| compound | symmetry | case | experimental value | theory | result |
|---|---|---|---|---|---|
| Ba₂GeSe₄ | P2₁/m | +1% biaxial strain in the (100) plane | Ba2GeSe4 (P21/m): a = 6.996, b = 7.094, c = 9.174 Å (diffraction structure determination, on the paper's own axes) | r2SCAN meta-GGA | lattice parameter a 7.032 Å; b-axis length 7.211 Å; lattice parameter c 9.293 Å; density 4.949 g/cm3; average nearest-neighbor distance 2.620 Å; shortest bond length from Ge to its first coordination sphere 2.346 Å |
| Sb₄SSeTe₄ | - | 2D slab, +1% uniaxial strain along a shortest lattice vector | - | r2SCAN meta-GGA | lattice parameter a 4.216 Å; b-axis length 7.271 Å; average nearest-neighbor distance 2.855 Å; thickness between the outermost atoms 7.337 Å; shortest bond length from Te to its first coordination sphere 2.897 Å; maximum distance from Te to its first-shell neighbors 3.309 Å |
| C₄H₇BrClNS₂ | Cc | at 0.5 GPa | - | HSE06+D3 | lattice parameter a 14.76 Å; b-axis length 5.570 Å; lattice parameter c 12.00 Å; density 2.020 g/cm3; average nearest-neighbor distance 1.362 Å; shortest bond length from H to its first coordination sphere 1.086 Å |
| Sc2HfZr3Zn6 | I4mm | +2% biaxial strain in the (001) plane | - | r2SCAN meta-GGA | lattice parameter a 4.761 Å; lattice parameter c 19.56 Å; density 7.000 g/cm3; average nearest-neighbor distance 2.871 Å; shortest bond length from Zr to its first coordination sphere 2.869 Å; maximum distance from Zr to its first-shell neighbors 2.913 Å |
| Nb₂CSe₂ | P3̄m1 | - | - | r²SCAN+D3(BJ) | lattice parameter a 3.318 Å; lattice parameter c 9.018 Å; density 6.871 g/cm3; average nearest-neighbor distance 2.391 Å; smallest separation between any niobium atom and another atom 2.239 Å |
| Mn₂Ga₅ | P4/mbm | at 12 GPa | Mn2Ga5 (κ, Hg5Mn2 type, P4/mbm) at ambient pressure: a = 8.8, c = 2.69 Å | GGA-PBEsol | lattice parameter a 8.457 Å; lattice parameter c 2.589 Å; density 8.224 g/cm3; average nearest-neighbor distance 2.526 Å; shortest bond length from Ga to its first coordination sphere 2.494 Å; maximum distance from Ga to its first-shell neighbors 2.782 Å |
| C₆H₂Ga₂Cl₂O₄ | P1̄ | +0.8% uniaxial strain along [100] | - | HSE06+D3 | lattice parameter a 4.795 Å; b-axis length 6.122 Å; lattice parameter c 7.653 Å; density 2.716 g/cm3; average nearest-neighbor distance 1.437 Å; shortest bond length from Cl to its first coordination sphere 2.123 Å |
| RuBi₄I₂ | I4/m | - | a = 11.839, c = 6.697 Å | HSE06+D3 | lattice parameter a 11.92 Å; lattice parameter c 6.747 Å; density 8.253 g/cm3; average nearest-neighbor distance 2.907 Å |
| carbon dioxide phase III | - | - | CO2 (solid, Pa-3): density = 1.56 g/cm³ (solid) | HSE06+D3 | lattice parameter a 5.581 Å; b-axis length 4.973 Å; lattice parameter c 6.561 Å; density 1.605 g/cm3; average nearest-neighbor distance 1.162 Å; shortest bond length from O to its first coordination sphere 1.162 Å |
| delta-tantalum mononitride | - | - | a = 4.344 Å (NaCl type), density = 15.6 g/cm³ (δ, fcc) | r2SCAN meta-GGA | lattice parameter a 4.397 Å; density 15.24 g/cm3; average nearest-neighbor distance 2.198 Å; shortest bond length from N to its first coordination sphere 2.198 Å; maximum distance from N to its first-shell neighbors 2.198 Å |
| InAl₄As₄Sb | R3m | -0.5% biaxial strain in the (0001) plane | - | HSE06 hybrid DFT | lattice parameter a 4.121 Å; lattice parameter c 50.96 Å; density 4.282 g/cm3; average nearest-neighbor distance 2.491 Å; shortest bond length from As to its first coordination sphere 2.445 Å; maximum distance from As to its first-shell neighbors 2.639 Å |
| Sc₃O | P6₃22 | - | - | r2SCAN meta-GGA | lattice parameter a 5.650 Å; lattice parameter c 5.213 Å; density 3.477 g/cm3; average nearest-neighbor distance 2.251 Å |
| TiPo | P6₃/mmc | - | a = 3.992, c = 6.569 Å | r2SCAN meta-GGA | lattice parameter a 3.824 Å; lattice parameter c 7.446 Å; density 9.047 g/cm3; average nearest-neighbor distance 2.888 Å |
| Au₇AgCuSn₃ | Imm2 | -1.2% uniaxial strain along [010] | - | r2SCAN meta-GGA | lattice parameter a 4.215 Å; b-axis length 4.185 Å; lattice parameter c 25.09 Å; density 14.30 g/cm3; average nearest-neighbor distance 2.918 Å; shortest bond length from Cu to its first coordination sphere 2.855 Å |
| C10H14O4Pt | P-1 | - | a = 5.724, b = 7.075, c = 7.942 Å (single crystal, 200 K, single-crystal X-ray diffraction, on the paper's own axes) | HSE06+D3 | lattice parameter a 5.788 Å; b-axis length 6.888 Å; lattice parameter c 7.892 Å; density 2.410 g/cm3; average nearest-neighbor distance 1.171 Å; shortest bond length from H to its first coordination sphere 1.080 Å |
| TiCo₆Ge₆ | P6/mmm | -2% uniaxial strain along [11-20] | - | r2SCAN meta-GGA | lattice parameter a 4.977 Å; lattice parameter c 7.639 Å; density 8.587 g/cm3; average nearest-neighbor distance 2.415 Å; shortest bond length from Ti to its first coordination sphere 2.544 Å; maximum distance from Ti to its first-shell neighbors 3.134 Å |
| SO₃ (sulfuric anhydride) | P2₁/c | - | a = 6.2, b = 4.06, c = 9.31 Å (X-ray diffraction, on the paper's own axes), density = 2.42 g/cm³ (asbestos-like form) | r²SCAN+D3(BJ) | lattice parameter a 6.034 Å; b-axis length 4.036 Å; lattice parameter c 8.819 Å; density 2.631 g/cm3; average nearest-neighbor distance 1.458 Å; cell angle beta (conventional cell) 109.8 ° |
| Ta₅S₈ | C2/m | at 6 GPa | - | r²SCAN+D3(BJ) | lattice parameter a 24.60 Å; b-axis length 3.210 Å; lattice parameter c 5.660 Å; density 8.835 g/cm3; average nearest-neighbor distance 2.425 Å; shortest bond length from S to its first coordination sphere 2.398 Å |
| Sc₂Nb₂Fe₂SiGe₃ | Cm | +0.75% biaxial strain in the (100) plane | - | r2SCAN meta-GGA | lattice parameter a 9.926 Å; b-axis length 3.841 Å; lattice parameter c 9.494 Å; density 6.594 g/cm3; average nearest-neighbor distance 2.451 Å; shortest bond length from Si to its first coordination sphere 2.239 Å |
| Mg₂AgO₆I | R3 | R3 order with 25% unlike pairs | - | r2SCAN meta-GGA | lattice parameter a 5.370 Å; lattice parameter c 13.44 Å; density 5.630 g/cm3; average nearest-neighbor distance 1.960 Å |
| Y₆NbO₁₂ | R3̄ | - | - | r2SCAN meta-GGA | lattice parameter a 9.787 Å; lattice parameter c 9.306 Å; density 5.281 g/cm3; average nearest-neighbor distance 2.129 Å |
| Nb2RuPt3Si4 | P-4m2 | at 15 GPa | - | r2SCAN meta-GGA | lattice parameter a 3.738 Å; lattice parameter c 10.38 Å; density 11.27 g/cm3; average nearest-neighbor distance 2.412 Å; avg. NN distance at the Nb site (12 neighbors) 2.906 Å |
| Rh₇Sn₃ | C2/m | - | - | r2SCAN meta-GGA | lattice parameter a 14.27 Å; b-axis length 4.048 Å; lattice parameter c 5.577 Å; density 11.52 g/cm3; average nearest-neighbor distance 2.701 Å; cell angle beta (conventional cell) 105.6 ° |
| Ga₅N₂As₃ | R3m | - | - | r2SCAN meta-GGA | lattice parameter a 3.698 Å; lattice parameter c 45.54 Å; density 5.555 g/cm3; average nearest-neighbor distance 2.171 Å |
| Ta₃O₈ | Pmma | +1.5% uniaxial strain along [010] | Ta3O8 (Pmma): a = 16.702, b = 3.84, c = 8.929 Å (diffraction, on the paper's own axes) | r2SCAN meta-GGA | lattice parameter a 16.83 Å; b-axis length 3.942 Å; lattice parameter c 9.019 Å; density 7.449 g/cm3; average nearest-neighbor distance 1.957 Å; shortest bond length from O to its first coordination sphere 1.892 Å |
| Hf2Co3Ni4 | C2/m | -1.6% biaxial strain in the (010) plane | - | r2SCAN meta-GGA | lattice parameter a 4.523 Å; b-axis length 8.204 Å; lattice parameter c 6.213 Å; density 11.52 g/cm3; average nearest-neighbor distance 2.397 Å; shortest bond length from Ni to its first coordination sphere 2.347 Å |
| IrCo₄ | C2/m | -2.4% uniaxial strain along [100] | - | GGA-PBEsol | lattice parameter a 8.121 Å; b-axis length 2.557 Å; lattice parameter c 6.108 Å; density 12.89 g/cm3; average nearest-neighbor distance 2.436 Å; shortest bond length from Co to its first coordination sphere 2.424 Å |
| GeBi2Sb2Te7 | P-3m1 | - | - | rev-vdW-DF2 | lattice parameter a 4.346 Å; lattice parameter c 23.83 Å; density 6.934 g/cm3; average nearest-neighbor distance 3.060 Å; shortest bond length from Bi to its first coordination sphere 3.076 Å; maximum distance from Bi to its first-shell neighbors 3.255 Å |
| Mn₂FeIr₂CoAl₂ | P4̄m2 | - | - | GGA-PBEsol | lattice parameter a 4.125 Å; lattice parameter c 5.812 Å; density 11.13 g/cm3; average nearest-neighbor distance 2.519 Å |
| Ag₆Ge₂O₇ | P2₁ | +2% uniaxial strain along [001] | Ag6Ge2O7 (P21): a = 5.371, b = 9.983, c = 16.225 Å (crystal structure determination, on the paper's own axes) | HSE06 hybrid DFT | lattice parameter a 5.474 Å; b-axis length 9.870 Å; lattice parameter c 16.84 Å; density 6.604 g/cm3; average nearest-neighbor distance 1.935 Å; shortest bond length from Ge to its first coordination sphere 1.733 Å |
| V₂AgO₆ | P1̄ | - | - | GGA-PBEsol | lattice parameter a 3.614 Å; b-axis length 5.111 Å; lattice parameter c 6.910 Å; density 4.252 g/cm3; average nearest-neighbor distance 1.758 Å; shortest bond length from O to its first coordination sphere 1.663 Å |
| Ru₂P₂SeS | P1̄ | P-1 order with 57% unlike pairs | - | HSE06 hybrid DFT | lattice parameter a 5.780 Å; b-axis length 5.864 Å; lattice parameter c 11.66 Å; density 6.773 g/cm3; average nearest-neighbor distance 2.298 Å |